| Formula | Space group | Case | Theory | Remark | Result | expt. |
|---|---|---|---|---|---|---|
| trigonal Ru3Ir2Co | #164 | (10-10) slab, 4.6 Å thick | LDA | doubtful: it includes the strain energy of another functional's geometry | surface energy 3.63 J/m2 | - |
| orthorhombic RuPd2Pt6 | #71 | - | vdW-DF2 | doubtful: the cells may be in different spin or electronic states, so their differences needn't come from the stated change | volume 17.1 Å3/atom | - |
| hexagonal MnFe2Co | #187 | (11-20) slab, 4.9 Å thick | vdW-DF-C09 | - | work function φ 3.65 eV | - |
| rhombohedral Li4CaSb2 | #166 | - | HSE06 | - | calculated minimum direct band gap 2.191 eV | - |
| orthorhombic IrPTe | #61 | (001) slab, 18.3 Å thick | HSE06 | - | surface energy 0.80 J/m2 | - |
| Pt3Ge2 | Cmcm | Ta substituting for Ge (7-fold site), 1 in 12 | HSE06 | - | energy of substitution 0.59 eV | - |
| TiNiSnS3 | P21/m | sheet, 3 layers | r2SCAN | - | work function φ 3.97 eV | - |
| tetragonal MnCoSe2 | #115 | 2D sheet, layer count 1 | r2SCAN+rVV10 | doubtful: it includes the strain energy of another functional's geometry | formation energy from the elements -0.24 eV/atom | - |
| rhombohedral InCoF6 | #148 | - | HSE06 | - | largest local magnetic moment (spin contribution) 3.336 μ_B | - |
| cubic LaNiBi | #216 | (110) slab, 11.7 Å thick | HSEsol | doubtful: it includes the strain energy of another functional's geometry | surface energy 1.05 J/m2 | - |
| tetragonal Sc2Pt4AlSi3 | #115 | neutral antisite Sc on the Pt sublattice (site 3 of 3), periodic cell with 40 atoms | PBEsol | - | density of electronic states g(E) within roughly 0.4 eV on either side of the Fermi level 0.511 states/eV per atom | - |
| tetragonal Au4Ag | #139 | substitutional In on the Ag site, on 1 of 5 sublattice sites | r2SCAN+SOC | - | density of electronic states g(E) within roughly 0.4 eV on either side of the Fermi level 0.268 states/eV per atom | - |
| CrNi8 | I4/mmm | Zn substituting for Ni (next to 1 Cr and 11 Ni), 1 in 24 | SevenNet-0 (machine-learned potential) | - | energy of substitution -0.29 eV | - |
| Sn3Se2S4 | - | sheet | HSE03 | - | EA 5.08 eV | - |
| Sr3AgIn | Cmcm | (001) surface, 5.6 Å film | PET-MAD-S 1.6 (machine-learned potential) | - | surface energy 0.48 J/m2 | - |
| monoclinic GeSi4C4Sn | #8 | substitutional Al on the Ge site, on 1 of 5 sublattice sites | PBEsol | - | energy of substitution 0.30 eV | - |
| monoclinic TaS4 | #15 | substitutional I on the S site (site 4 of 4), on 1 of 32 sublattice sites | r2SCAN+D3(BJ) | - | energy of substitution 0.30 eV | - |
| cubic selenium | #221 | - | r2SCAN+D3(BJ)-ATM | - | volume 22.0 Å3/atom | Se (P21/c): volume 30.13 Å³/atom (diffraction) |
| orthorhombic Cu4Cd2TiSnSe4Te4 | #38 | - | PET-OMat-S (machine-learned potential) | - | formation energy from the elements -0.36 eV/atom | - |
| monoclinic Ti8V4PdAu3 | #8 | - | PBEsol | - | formation energy from the elements -0.32 eV/atom | - |
| Ca2CoIn8 | P4/mmm | neutral In interstitial, 33-atom cell, from the pure elements | r2SCAN | - | energy of formation 1.88 eV | - |
| monoclinic cobalt monosilicide | #14 | (100) slab, 7.6 Å thick | HSE06 | - | calculated energy gap 0.00 eV | - |
| monoclinic Y2ZnSn | #11 | (010) slab, 4.2 Å thick | PET-OMat-S (machine-learned potential) | - | surface energy 1.02 J/m2 | - |
| CoPt2 | Cmcm | (001) surface, 3.8 Å film | r2SCAN | - | magnetization M 1.08 μ_B/atom | - |